{"formula": "BaWO4", "sg": "I41/amd", "xc": "r²SCAN", "volume [Å³/atom]": 19.3}
{"formula": "Sn3C2Ge", "sg": "P3m1", "case": "P = 8 GPa", "xc": "PET-OMAD-S (machine-learned potential)", "volume [Å³/atom]": 17.9}
{"formula": "P2O3", "sg": "Pccn", "xc": "PET-OMAD-S+D3(BJ) (machine-learned potential)", "volume [Å³/atom]": 13.0, "measured": "P2O3 (P21/m): volume = 16.60 Å³/atom (diffraction)"}
{"formula": "Na2SnPbI6", "sg": "P4/mmm", "xc": "GGA-PBE", "volume [Å³/atom]": 50.5}
{"formula": "BiPd", "sg": "Cmc21", "case": "+1% uniaxial strain along [100]", "xc": "GGA-PBE", "volume [Å³/atom]": 22.0, "measured": "unstrained BiPd (Cmc21): volume = 20.90 Å³/atom (diffraction)"}
{"formula": "cubic BaPtAs", "xc": "PET-OMat-S (machine-learned potential)", "volume [Å³/atom]": 26.6}
{"formula": "rock-salt BaTe", "sg": "Fm-3m", "xc": "r²SCAN", "volume [Å³/atom]": 44.0, "measured": "volume = 42.62 Å³/atom (diffraction)"}
{"formula": "rock-salt RbBr", "sg": "Fm-3m", "xc": "DFT-LDA", "volume [Å³/atom]": 37.1, "measured": "volume = 40.65 Å³/atom (diffraction)"}
{"formula": "MgZn4O5", "sg": "C2/m", "xc": "r²SCAN", "volume [Å³/atom]": 9.6}
{"formula": "YSc4Al2N7", "sg": "I4mm", "case": "-2.4% biaxial strain parallel to (100)", "xc": "r²SCAN", "volume [Å³/atom]": 10.9}
{"formula": "Hf3N2", "sg": "R3m", "case": "-0.75% biaxial strain parallel to (0001)", "xc": "GGA-PBEsol", "volume [Å³/atom]": 13.5}
{"formula": "GeSiO4", "sg": "Cmmm", "case": "-1% biaxial strain in the (100) plane", "xc": "PET-OMAD-S (machine-learned potential)", "volume [Å³/atom]": 8.5}
{"formula": "CaCu2Si2", "sg": "I4/mmm", "case": "P = 8 GPa", "xc": "GGA-PBEsol", "volume [Å³/atom]": 14.8, "measured": "CaCu2Si2 (I4/mmm) at ambient pressure: volume = 16.32 Å³/atom (diffraction)"}
{"formula": "RuCo3Si4", "sg": "R3", "case": "+0.5% uniaxial strain parallel to [1-100]", "xc": "SevenNet-0 (machine-learned potential)", "volume [Å³/atom]": 11.5}
{"formula": "Sr4IBr7", "sg": "Cm", "xc": "r²SCAN", "volume [Å³/atom]": 39.4}
{"formula": "CsGaOTe", "sg": "Pmm2", "xc": "MACE-MPA-0 (machine-learned potential)", "volume [Å³/atom]": 30.7}
{"formula": "ThSb2", "sg": "P4/nmm", "case": "-0.75% biaxial strain in the (110) plane", "xc": "GGA-PBEsol", "volume [Å³/atom]": 28.3, "measured": "unstrained ThSb2 (P4/nmm): volume = 28.97 Å³/atom (diffraction)"}
{"formula": "rutile VO2", "sg": "P42/mnm", "xc": "CHGNet 0.3.0 (machine-learned potential)", "remark": "doubtful: it relaxed to a cell whose proportions differ from the given one's by over 8%", "volume [Å³/atom]": 10.3, "measured": "volume = 9.77 Å³/atom (diffraction)"}
{"formula": "MgZnO2", "sg": "P3m1", "case": "ordering with P3m1 symmetry, 33% of pairs unlike", "xc": "GGA-PBEsol", "volume [Å³/atom]": 11.9}
{"formula": "Ga2AlNP2", "sg": "Imm2", "case": "P = 20 GPa", "xc": "GGA-PBEsol", "volume [Å³/atom]": 14.4}
{"formula": "Pt2Si", "sg": "P63/mmc", "case": "at 20 GPa", "xc": "DFT-LDA", "volume [Å³/atom]": 13.2, "measured": "Pt2Si (I4/mmm) at ambient pressure: volume = 15.49 Å³/atom (diffraction)"}
{"formula": "Ta2W2C3N", "sg": "Fmm2", "case": "-3% biaxial strain parallel to (001)", "xc": "PET-MAD-S 1.6 (machine-learned potential)", "volume [Å³/atom]": 10.4}
{"formula": "In2Ga2Bi3F3", "sg": "R3", "xc": "DFT-LDA", "volume [Å³/atom]": 22.5}
{"formula": "LiIrIn2", "sg": "Fm-3m", "xc": "LDA+SOC", "volume [Å³/atom]": 16.3, "measured": "volume = 16.88 Å³/atom (diffraction)"}
{"formula": "Li2TaNbO6", "sg": "R3", "case": "-1.5% uniaxial strain parallel to [11-20]", "xc": "MACE-MPA-0 (machine-learned potential)", "volume [Å³/atom]": 10.9}
{"formula": "tellurium-I", "case": "P = 1 GPa", "xc": "PET-OMat-S+D3(BJ) (machine-learned potential)", "volume [Å³/atom]": 31.5, "measured": "Te (P3121) at ambient pressure: volume = 33.94 Å³/atom (diffraction)"}
{"formula": "Ru2NF2Cl", "sg": "Pmmm", "xc": "GGA-PBEsol", "volume [Å³/atom]": 13.4}
{"formula": "RuCuAl4", "sg": "P4/nmm", "case": "+1% biaxial strain in the (001) plane", "xc": "PET-OMat-S (machine-learned potential)", "volume [Å³/atom]": 16.7}
{"formula": "Re2SSe2Te", "sg": "P3m1", "xc": "DFT-LDA", "volume [Å³/atom]": 19.4}
{"formula": "Sn2ZnO3", "sg": "C2/m", "case": "+2% biaxial strain in the (001) plane", "xc": "GGA-PBEsol", "volume [Å³/atom]": 16.6}
{"formula": "CdHgSeTe", "sg": "P3m1", "xc": "GGA-PBE", "volume [Å³/atom]": 33.2}
{"formula": "rock-salt indium(II) selenide", "xc": "DFT-LDA", "volume [Å³/atom]": 23.9}